Benchmark for BaSbO2Cl (Cmcm)

Volume
- calculated, GAM: 22.32 Å³/atom
- calculated, DFT (PBE): 21.78 Å³/atom
- calculated, WC: 20.5 Å³/atom
- calculated, optB86b-vdW: 20.71 Å³/atom
- calculated, rev-vdW-DF2: 20.84 Å³/atom
- calculated, MACE-MPA-0 (machine-learned potential): 21.95 Å³/atom
- calculated, r2SCAN meta-GGA: 21.06 Å³/atom
- calculated, HSE06+D3: 19.98 Å³/atom
- calculated, MACE-MPA-0+D3(BJ) (machine-learned potential): 20.95 Å³/atom
- calculated, r2SCANh: 20.95 Å³/atom
- calculated, r2SCAN+D3(BJ): 20.65 Å³/atom
- calculated, HSE06 hybrid DFT: 21.14 Å³/atom
- calculated, DFT (PBEsol): 20.34 Å³/atom
- calculated, r2SCAN+D3(BJ)-ATM: 20.73 Å³/atom
- measured: 20.63 Å³/atom (diffraction)